Simulation summary

r2SCAN run on aluminum hafnium zirconium carbide Al4HfZrC5 (R3m, no. 160) finished: lattice constant a = 3.328 Å, lattice constant c = 40.89 Å, density = 5.561 g/cm³, mean distance to the nearest neighbour = 2.082 Å, shortest distance from Hf to its first shell of neighbours = 2.330 Å, longest distance from Hf to its first shell of neighbours = 2.359 Å
MACE-MPA-0 (machine-learned potential) run on calcium ruthenium tantalum oxide Ca2RuTaO6 (I4/m, no. 87) finished: formation energy = -2.60 eV/atom
PET-OMat-S (machine-learned potential) run on Cu-Cd compound CuCd3 (Pm-3m, no. 221) finished: volume = 19.1 Å³/atom
PBE run on hafnium nitride HfN (P6_3/mmc, no. 194) finished: density of states within about 0.2 eV of the Fermi level = 0.255 states/eV per atom
r2SCAN run on calcium mercury arsenide CaHgAs (P6_3/mmc, no. 194) (remark: doubtful: it includes the strain energy of another functional's geometry) finished: formation energy = -0.60 eV/atom
r²SCAN+rVV10 run on tin titanium telluride SnTiTe4 (P-3m1, no. 164), at 6 GPa finished: volume = 26.4 Å³/atom
GFN1-xTB (tight binding) run on ordered Al0.75Ga0.25As (P-43m, no. 215) finished: volume = 22.2 Å³/atom
PET-OMat-S (machine-learned potential) run on H2PbFe2As2O10 (C2/m, no. 12), -3% biaxial strain in the (100) plane finished: energy relative to the unstrained cell = 12.29 meV/atom, mean in-plane stress, positive in tension = -5.728 GPa
revPBE run on corundum V2O3, at 15 GPa finished: magnetic moment = 0.43 μB/atom
PET-OMat-S (machine-learned potential) run on Zn2SSe (P63mc) finished: volume = 21.9 Å³/atom
LDA run on WC-type ZrTe finished: volume = 23.0 Å³/atom [lab value: volume 23.68 Å³/atom (diffraction)]
PBE run on indium gallium aluminum phosphide InGaAlP3 (Imm2, no. 44) finished: formation energy = -0.44 eV/atom
r2SCAN run on hafnium chloride HfCl4 (P2/c, no. 13) finished: electron effective mass = 2.52 m_e
PBE run on 4H-Ge finished: volume = 23.9 Å³/atom [lab value: Ge (Fd-3m): volume 22.64 Å³/atom (298 K, diffraction)]
PBE run on cadmium tin fluoride CdSnF6 (R-3, no. 148), +1.5% biaxial strain in the (0001) plane finished: lowest optical phonon at the zone centre (negative if imaginary) = 68.54 cm⁻¹, mean electronic relative permittivity = 2.223, long-wavelength refractive index (mean over directions) = 1.491, birefringence (extraordinary less ordinary index) = 0.003
HSE03 run on ordered Si0.5Ge0.5 (R-3m, no. 166), +2% uniaxial strain along [11-20], other dimensions held finished: theoretical smallest direct gap = 1.068 eV
MACE-MPA-0 (machine-learned potential) run on lead mercury gallium oxide Pb2HgGa2O6 (R-3m, no. 166) finished: elastic constant C44 = 2.84 GPa
PBEsol run on PbZrPBr, atomically thin sheet finished: formation energy = -0.76 eV/atom
PBEsol run on delta1-MoN, +3% biaxial strain in the (0001) plane, other dimensions held finished: density of states within about 0.2 eV of the Fermi level = 0.577 states/eV per atom, mean Fermi velocity = 5.891 10⁵ m/s, energy relative to the unstrained cell = 42.43 meV/atom, mean in-plane stress, positive in tension = 21.55 GPa
LDA run on BiSbSe2Te, atomically thin sheet, +2.25% biaxial strain in its plane finished: lowest optical phonon at the zone centre (negative if imaginary) = 47.81 cm⁻¹
PBEsol run on VTaCN (P4/mmm, no. 123) finished: density = 10.87 g/cm³, mean distance to the nearest neighbour = 2.116 Å, lattice constant a = 3.051 Å, lattice constant c = 4.232 Å, mean distance from the V site to its 6 nearest neighbours = 2.144 Å
r2SCAN run on tungsten ruthenium silicide WRuSi4 (C2/m, no. 12) (remark: doubtful: it includes the strain energy of another functional's geometry) finished: formation energy = -0.24 eV/atom
MACE-MPA-0 (machine-learned potential) run on rock-salt CdS (Fm-3m) finished: volume = 20.9 Å³/atom [lab value: CdS (F-43m): volume 24.81 Å³/atom (diffraction)]
HSE06 run on ordered In0.5Ga0.5AlO3 (Cm, no. 8), -1% biaxial strain in the (010) plane finished: theoretical smallest direct gap = 4.948 eV
HSE06@PBE run on ordered RuGe0.5Si0.5 (P2_1, no. 4), -0.8% uniaxial strain along [010] (remark: doubtful: the k-points may have missed a band edge, or a crossing of bands) finished: theoretical band gap = 0.27 eV [lab value: unstrained RuGe0.5Si0.5 (alloy, P213): band gap 0.2 eV (electrical transport)]
PBE run on Au-In-Pb compound Au3In2Pb (C2, no. 5) finished: volume = 23.9 Å³/atom
PBE run on L12 Cu3Au (Pm-3m, no. 221) finished: lattice constant a = 3.795 Å, density = 11.77 g/cm³, mean distance to the nearest neighbour = 2.684 Å [lab value: a = 3.743 Å (quoted from Okamoto et al.)]
r2SCAN run on NaHg2 (Fd-3m), at 2.5 GPa (remark: doubtful) finished: density of states within about 0.2 eV of the Fermi level = 0.360 states/eV per atom
PBEsol run on NiSrK2N6O12 (Fm-3, no. 202), at 1.5 GPa finished: volume = 12.3 Å³/atom [lab value: NiSrK2N6O12 (Fm-3) at ambient pressure: volume 13.18 Å³/atom (diffraction)]
PET-OMAD-S (machine-learned potential) run on yttrium scandium indium nitride Y2Sc2InN5 (I4/mmm, no. 139) finished: bulk modulus = 175 GPa
HSE06 run on InScO3 (P3m1), +1.2% biaxial strain in the (11-20) plane finished: theoretical band gap = 3.54 eV
GW (G0W0 from PBE) run on ε-FeSi (P2_13, no. 198), +2% biaxial strain in the (111) plane, other dimensions held (remark: doubtful: the step to a band edge, which was taken from another method's bands, may not hold here) finished: theoretical smallest direct gap = 0.295 eV [lab value: unstrained FeSi (cubic FeSi (B20), P213): smallest direct gap 0.07 eV (single crystal, 7 K, spectroscopic ellipsometry)]